First-principles data

When unstrained RbCl (Fm-3m) is measured, the volume is 35.60 Å³/atom (diffraction). cubic rubidium chloride (RbCl) (Pm-3m, cubic) (+0.5% biaxial strain parallel to (110)) was studied in PET-OMat-S (machine-learned potential), where its V/N equals 32.3 A^3/atom.
Within DFT-PBEsol, Pt2Si (I4/mmm) (+1% biaxial strain in the (001) plane) is found to have a lattice strain Δd/d_0 of the (001) planes of -1.331 %.
Within HSEsol, tetragonal ordered BaHg0.5Zn0.5O2 (P4/mmm, tetragonal) (+2% biaxial strain parallel to (001)) is found to have a theoretical VBM–CBM gap of 1.09 eV.
Within PBE+D3(BJ), trigonal ordered In0.5Ga0.5S0.25Se0.75 (P3m1, trigonal) (+3% biaxial strain parallel to (0001)) (remark: without LO-TO splitting) is found to have an ω_max(Γ) of 268 1/cm.
Within DFT-PBE, trigonal Ga2AlP2As (P3m1, trigonal) (remark: doubtful) is found to have an average high-frequency dielectric constant of 10.55 and a directionally averaged long-wavelength refractive index of 3.248.
Experimentally, RuAl (Pm-3m) at ambient pressure has a volume of 13.39 Å³/atom (diffraction). Within DFT-PBE, B2 RuAl (Pm-3m) (at 6 GPa) is found to have a V/N of 13.2 A^3/atom.
rhombohedral ScBiFe2O6 (R3, rhombohedral) was studied in DFT-PBEsol (remark: doubtful: it includes the strain energy of another functional's geometry), where its E_f equals -1.87 eV per atom.
rutile TiO2 (P42/mnm) (-0.5% biaxial strain in the (001) plane) was studied in DFT-PBEsol, where its lattice strain Δd/d_0 of the (001) planes equals 0.339 %.
Within PET-MAD-S 1.6 (machine-learned potential), cubic Al7Mo (Pm-3, cubic) is found to have a V/N of 15.7 A^3/atom.
Within DFT-PBEsol, YSc3GaN5 (I4mm) (remark: doubtful: the gap is so narrow that the bands may be crossed or inverted) is found to have a theoretical minimum direct band gap of 0.077 eV.
Within PBE+D3(BJ), trigonal SnVS3Se (P3m1, trigonal) (under 6 GPa pressure) is found to have a net spin moment of 0.08 Bohr magnetons per atom.
monoclinic Cu2Al2SbPCl2 (C2, monoclinic) (-0.8% biaxial strain parallel to (100)) was studied in DFT-PBE, where its distance from Cu to its farthest first-shell neighbor equals 2.183 Å and its lattice strain Δd/d_0 of the (100) planes equals 0.846 %.